crystal, space group, case, functional, result, lab value
FeLa2As4, Fmm2, -, r2SCAN, formation energy -1.00 eV/atom, -
GaPO4, C2221, -, HSE06, calculated direct gap Eg^dir 6.61 eV; theoretical density 3.07 g/cc; energy above the convex hull of competing phases -85 meV/atom, "density 3.26 g/cm³ (orthorhombic (pseudotetragonal), metastable modification, X-ray density); GaPO4 (P3121): band gap 7.1 eV"
NiZrGe, Pnma, -, r2SCAN, average volume per atom 15.5 A^3/atom, -
LiSrF3, Pm-3m, -, G0W0 with the Bethe-Salpeter equation (from r2SCAN), calculated G0W0+BSE optical gap 10.86 eV; lowest direct exciton energy (G0W0+BSE) 10.94 eV; calculated exciton binding energy included in the optical gap 1.17 eV, -
MgCr3HfN5, P-1, -, r2SCAN, average volume per atom 9.7 A^3/atom, -
HfBeF6, Fm-3m, -, PBE0, calculated direct gap Eg^dir 10.47 eV; theoretical density 4.75 g/cc; energy above the convex hull of competing phases 114 meV/atom, -
KAsF4, C2, -, r2SCAN+rVV10, magnetization M 0.00 μ_B/atom, -
W3ZnN6, P6_3/mmc, -, r2SCAN, bulk modulus 330 GPa, -
P4O9, R-3, -, r2SCAN+D4, lattice energy 123.1 kJ/mol, -
Al2ZnNi2Co, P4/mmm, -, r2SCAN, magnetization M 0.00 μ_B/atom, -
L21 TiFe2Sb, -, "j: 0.4, double counting: fixed, kelvin: 600", "PBEsol+DMFT at 600 K with J = 0.4 eV and a fixed double counting, paramagnetic", DMFT-calculated electronic gap of the paramagnet 0.0 eV; m*/m_band (DMFT) 1.8; Sommerfeld coefficient γ per formula unit from DMFT 38.9 mJ/(mol K²); largest PM-state long-lived site magnetic moment along one axis calculated with DMFT 0.5 μB; maximum instantaneous local moment along a single axis (DMFT) 1.60 μB, -
Li5Mg3MoO8F, R3, -, r2SCAN, bulk modulus 95 GPa, -